DFT results

At the WC level, ordered Ti0.75Zr0.25C [#187] (at the lattice parameters of Hf3ZrC4) shows a calculated band gap of 0.00 eV.

At the GGA-PBEsol level, PtTe5 [#10] (under +2.25% shear between [010] and [100]) shows a lowest optical phonon at the zone centre (negative if imaginary) of 53.67 cm⁻¹.

According to SevenNet-l3i5 (machine-learned potential), GaSnIO6 [P312] (remark: without LO-TO splitting) has a highest zone-center phonon of 610 cm⁻¹.

According to r2SCAN meta-GGA, CoV [P4/mmm] has a calculated band gap of 0.00 eV.

At the HSE06 hybrid DFT level, ZrYSb [#139] shows a calculated band gap of 0.00 eV.

According to DFT-LDA, AuAg [P-6m2] has a density of states within about 0.2 eV of the Fermi level of 0.290 states/eV per atom and a mean Fermi velocity of 12.51 10⁵ m/s.

According to HSE06 hybrid DFT, CdGeTeO6 [#149] has a calculated smallest direct gap of 4.363 eV.

At the DFT-LDA level, InTlF2 [#74] shows an electron effective mass of 0.30 electron masses.

At the HSE06 hybrid DFT level, ordered In2Sb0.5As2.5 [#44] shows a calculated smallest direct gap of 0.660 eV.

At the GGA-PBEsol level, Al5CuW2 [#123] shows a formation energy of -0.14 eV per atom.

According to r2SCAN meta-GGA, GaAg2BSSe3 [#1] has a formation energy of -0.38 eV per atom.

At the GGA-PBEsol level, AlGaCu2O4 [#164] shows a lowest optical phonon at the zone centre (negative if imaginary) of 60.91 cm⁻¹, a mean electronic relative permittivity of 5.787, a mean lattice thermal conductivity at 300 K of 36.05 W/(m K), a lattice thermal conductivity across the c axis at 300 K of 30.19 W/(m K), a lattice thermal conductivity along the c axis at 300 K of 47.78 W/(m K) and a mean lattice thermal conductivity at 300 K with a single isotope of each element of 36.61 W/(m K).

At the GFN1-xTB (tight binding) level, Mo3S3Se2Te [#8] (biaxially strained by -0.75% in the (001) plane) (remark: doubtful: it relaxed to a cell whose proportions differ from the given one's by over 8%) shows a volume of 18.6 Å³ per atom.

According to SOGGA11, Sr4PbS5 [I4/mmm] has a volume of 28.0 Å³ per atom.

According to rVV10, Pt2SnS4Se2 [#156] (under uniaxial strain of -3% in the [1-100] direction) has a volume of 21.3 Å³ per atom.

According to GGA-PBEsol, NiCu5Pt2 [#139] (biaxially strained by +2% in the (100) plane) has a lowest optical phonon at the zone centre (negative if imaginary) of 56.46 cm⁻¹.

At the MACE-MPA-0 (machine-learned potential) level, BaNb2O6 [C2/m] shows a bulk modulus of 76 GPa.

At the MGGAC level, GeS2 [Pna21] shows a calculated smallest direct gap of 3.436 eV.

According to HSE06 hybrid DFT, WMoPt2 [P4/mmm] has a density of states within about 0.2 eV of the Fermi level of 0.540 states/eV per atom and a mean Fermi velocity of 6.258 10⁵ m/s.

According to SevenNet-0 (machine-learned potential), CuAuCa2P2 [#187] (biaxially strained by +0.5% in the (10-10) plane) has an energy relative to the unstrained cell of 0.264 meV/atom and a mean in-plane stress, positive in tension of 0.420 GPa.

At the MACE-MPA-0 (machine-learned potential) level, NiSnSb [#216] shows a shear modulus (Hill average) of 15.30 GPa, a Young's modulus (Hill average) of 43.19 GPa, an elastic constant C11 of 140.1 GPa, an elastic constant C12 of 52.09 GPa, an elastic constant C44 of 6.11 GPa and a Poisson's ratio (Hill average) of 0.412.

According to GGA-PBEsol, CdPb3Se3Te [R3m] has an elastic constant C13 of 15.05 GPa, an elastic constant C33 of 20.01 GPa, an elastic constant C44 of 12.53 GPa, a Poisson's ratio (Hill average) of 0.333, a longitudinal speed of sound in a polycrystal of 2.320 km/s and a transverse speed of sound in a polycrystal of 1.160 km/s.

At the r2SCAN+SOC level, Al3BN3Sb [#156] shows a volume of 13.0 Å³ per atom.

At the r2SCAN meta-GGA level, ScInGa2N4 [P3m1] (at 1.5 GPa) shows a lowest optical phonon at the zone centre (negative if imaginary) of 78.14 cm⁻¹, a mean lattice thermal conductivity at 300 K of 50.82 W/(m K), a lattice thermal conductivity across the c axis at 300 K of 62.69 W/(m K), a lattice thermal conductivity along the c axis at 300 K of 27.07 W/(m K) and a mean lattice thermal conductivity at 300 K with a single isotope of each element of 52.83 W/(m K).

According to HSE06 hybrid DFT, PbGe3 [#160] has a volume of 27.2 Å³ per atom.

According to HSE06 hybrid DFT, CuBaSi2 [#166] (remark: doubtful: it includes the strain energy of another functional's geometry) has a formation energy of -0.23 eV per atom.

In the lab, PtLaSi3 (I4mm) shows a = 4.347, c = 9.633 Å (tetragonal BaNiSn3-type, powder XRD). According to r2SCAN meta-GGA, PtLaSi3 [#107] has a density of 7.556 g/cm³, a mean distance to the nearest neighbour of 2.581 Å, a lattice constant a of 4.362 Å, a lattice constant c of 9.661 Å and a mean distance from the Si site to its first shell of neighbours of 2.504 Å.

At the GLLB-SC level, SnCa2GeS4 [#10] (at the lattice parameters of Ca2SnGeSe4) shows a calculated band gap of 2.44 eV.

At the vdW-DF2 level, CaGeCl4 [#12] shows a lowest optical phonon at the zone centre (negative if imaginary) of -59.31 cm⁻¹.

As measured, TiCaF5 (C2/c) has a volume of 14.94 Å³/atom (293 K, diffraction). At the r2SCAN+rVV10 level, TiCaF5 [#15] shows a volume of 14.7 Å³ per atom.

At the HSE06 hybrid DFT level, RbMgSb [P4/nmm] (at 1.5 GPa) shows a calculated smallest direct gap of 1.753 eV.

At the r2SCAN meta-GGA level, Al3CuNiPt [#156] (under uniaxial strain of +2.4% in the [1-100] direction) shows a phonon-limited resistivity at 300 K of 9.7 μΩ cm.